{"compound": "monoclinic TaNbAsP (010)", "space_group": "Cm, monoclinic", "system": "6.7 Å film", "method": "PET-OMAD-S (machine-learned potential)", "surface energy σ [J/m^2]": 2.55}
{"compound": "SiAs2", "system": "neutral As vacancy (site 3 of 4) in a sheet, 48-atom cell", "method": "PBEsol", "total spin moment per cell [μ_B]": 0.992, "maximum spin magnetic moment on a single atom [μ_B]": 0.124}
{"compound": "tetragonal CaBi2O6", "space_group": "P42/mnm, tetragonal", "system": "neutral Bi vacancy, 36-atom cell, from the pure elements", "method": "PBEsol", "remark": "doubtful: the cell isn't fully relaxed", "defect formation enthalpy ΔH_f [eV]": 10.44}
{"compound": "orthorhombic SrAu2SnSe4 (010)", "space_group": "I222, orthorhombic", "system": "11.8 Å film", "method": "SOGGA", "theoretical minimum direct energy gap [eV]": 1.175}
{"compound": "monoclinic GaAl5N4P2", "space_group": "Cm, monoclinic", "system": "S-for-P substitution (site 2 of 2), 1 in 8", "method": "r2SCAN", "lattice parameter a [angstrom]": 17.72, "cell parameter along the b axis [angstrom]": 3.358, "unit-cell parameter c [angstrom]": 5.404, "mean dopant-site bond length (CN = 4) [angstrom]": 2.349, "atomic volume change ΔΩ/Ω_0 [%]": 0.194}
{"compound": "orthorhombic Zn2AlNO2 (100)", "space_group": "Cmc21, orthorhombic", "system": "9.5 Å film", "method": "TM", "remark": "doubtful: it includes the strain energy of another functional's geometry", "surface energy σ [J/m^2]": 1.03}
{"compound": "delafossite LaCuO2", "space_group": "R-3m", "system": "P substituting for Cu, 1 in 8", "method": "PBEsol0", "theoretical largest spacing between adjacent energy levels near the Fermi level [eV]": 2.800, "theoretical energy of the lowest unoccupied state relative to the highest occupied state [eV]": 2.800}
{"compound": "cubic Fe6GaGe", "space_group": "Fm-3m, cubic", "method": "vdW-DF-cx", "magnetic moment per atom [Bohr magnetons per atom]": 1.66}
{"compound": "Mn3Al9Ga", "space_group": "Cm", "system": "close pair", "method": "r²SCAN+rVV10", "remark": "doubtful: it includes the strain energy of another functional's geometry", "defect pairing energy (negative when pairing is favourable) [eV]": -0.049}
{"compound": "hexagonal TaNb2CN2", "space_group": "P-6m2, hexagonal", "system": "W-for-Nb substitution (next to 3 C and 3 N), 1 in 16", "method": "SOGGA", "density of states N(E) averaged over approximately E_F ± 0.4 eV [states/eV per atom]": 0.324}
{"compound": "orthorhombic RuCo5Al6 (010)", "space_group": "Cmmm, orthorhombic", "system": "12.1 Å film", "method": "HSE06", "density of states N(E) averaged over approximately E_F ± 0.2 eV [states/eV per atom]": 0.256}
{"compound": "LiInF3", "system": "thin (001)-oriented layer, about 13 Å thick (on the ordered crystal's own axes), with Tl for the outermost In", "method": "HSE06", "theoretical band gap [eV]": 0.00}
{"compound": "trigonal Sn3Br2I4", "space_group": "P-3m1, trigonal", "system": "neutral interstitial Li atom, 36-atom cell", "method": "HSE06", "remark": "doubtful", "total spin moment per cell [μ_B]": 0.000, "maximum spin magnetic moment on a single atom [μ_B]": 0.035}
{"compound": "trigonal In2Al2As3Sb", "space_group": "P3m1, trigonal", "system": "Ge-for-Sb substitution, 1 in 4", "method": "r2SCAN", "lattice parameter a [angstrom]": 4.211, "unit-cell parameter c [angstrom]": 13.97, "mean dopant-site bond length (CN = 4) [angstrom]": 2.513, "atomic volume change ΔΩ/Ω_0 [%]": -1.515}
{"compound": "Sc3P2Bi", "space_group": "P63/mmc", "system": "neutral Sc vacancy (3-fold site), 36-atom cell", "method": "HISS", "density of states N(E) averaged over approximately E_F ± 0.4 eV [states/eV per atom]": 0.250}
{"compound": "hexagonal NaSe (11-20)", "space_group": "P63/mmc, hexagonal", "system": "7.0 Å film", "method": "HISS", "remark": "doubtful: it includes the strain energy of another functional's geometry", "surface energy σ [J/m^2]": 0.37}
{"compound": "cubic CmO2", "space_group": "Fm-3m, cubic", "system": "Y-for-Cm substitution, 1 in 8", "method": "PBEsol", "ΔE_sub [eV]": -0.36}
{"compound": "monoclinic Ba2SnGe", "space_group": "P21/m, monoclinic", "system": "neutral Ba vacancy (next to 8 Ba, 3 Ge and 4 Sn), 32-atom cell, from the pure elements", "method": "BEEF-vdW", "remark": "doubtful: it includes the strain energy of another functional's geometry", "defect formation enthalpy ΔH_f [eV]": 1.92}
{"compound": "orthorhombic LiO", "space_group": "Pnma, orthorhombic", "method": "r²SCAN+rVV10", "cell volume per atom [Å3/atom]": 8.0, "experiment": "LiO (P63/mmc): volume 8.47 Å³/atom (diffraction)"}
{"compound": "Zr3Ga7", "space_group": "C2/m", "method": "r2SCAN", "lattice parameter a [angstrom]": 15.38, "cell parameter along the b axis [angstrom]": 3.992, "unit-cell parameter c [angstrom]": 5.776, "crystal density [g/cm3]": 7.238, "mean nearest-neighbour (NN) spacing [angstrom]": 2.778, "conventional-cell β [°]": 99.68}
{"compound": "Cu2Ni3Ge2", "space_group": "R-3m", "system": "(10-11) surface, 10.1 Å film", "method": "HSE12s", "theoretical band gap [eV]": 0.00}
{"compound": "orthorhombic CaLa3Pt2 (110)", "space_group": "Pmc21, orthorhombic", "system": "13.0 Å film", "method": "PBEsol", "WF [eV]": 2.68}
{"compound": "monoclinic Sr4IrPd", "space_group": "C2/c, monoclinic", "method": "r2SCAN", "lattice parameter a [angstrom]": 8.831, "cell parameter along the b axis [angstrom]": 13.46, "unit-cell parameter c [angstrom]": 6.820, "crystal density [g/cm3]": 5.490, "mean nearest-neighbour (NN) spacing [angstrom]": 3.061, "conventional-cell β [°]": 104.4}
{"compound": "tetragonal MgMnP", "space_group": "P4/nmm, tetragonal", "method": "r2SCAN", "magnetic moment per atom [Bohr magnetons per atom]": 0.81}
{"compound": "monoclinic TlAlF4", "space_group": "C2/c, monoclinic", "method": "PBEsol", "theoretical largest spacing between adjacent energy levels near the Fermi level [eV]": 4.362, "theoretical energy of the lowest unoccupied state relative to the highest occupied state [eV]": 4.362}
{"compound": "chalcopyrite CdSiAs2", "method": "HSE06", "lattice parameter a [angstrom]": 5.922, "unit-cell parameter c [angstrom]": 10.95, "experiment": "a = 5.884, c = 10.882 Å (chalcopyrite, 298 K)"}
{"compound": "tetragonal Mg5S4Se (100)", "space_group": "I4/mmm, tetragonal", "system": "3.7 Å film", "method": "SG4", "ionization energy [eV]": 4.94}
{"compound": "monoclinic La6GeTe5 (010)", "space_group": "C2/m, monoclinic", "system": "20.2 Å film", "method": "r²SCAN+rVV10", "density of states N(E) averaged over approximately E_F ± 0.2 eV [states/eV per atom]": 0.557}
{"compound": "orthorhombic MnSbS2Cl", "space_group": "Pnma, orthorhombic", "system": "Te-for-S substitution (5-fold site), 1 in 16", "method": "SOGGA11", "remark": "not the ground state", "total spin moment per cell [μ_B]": 40, "maximum spin magnetic moment on a single atom [μ_B]": 4.439}
{"compound": "Na4RuH6", "space_group": "R-3c", "system": "Mn substituting for Ru, 1 in 4", "method": "DD-PBE0", "total spin moment per cell [μ_B]": 1, "maximum spin magnetic moment on a single atom [μ_B]": 1.156}
{"compound": "monoclinic Na4Zn2TiSnS2Se6", "space_group": "Cm, monoclinic", "method": "HSE06", "theoretical band gap [eV]": 1.63}
{"compound": "Sc6PAs5", "space_group": "C2/m", "system": "(010) surface, 11.4 Å film", "method": "r2SCAN", "WF [eV]": 4.26}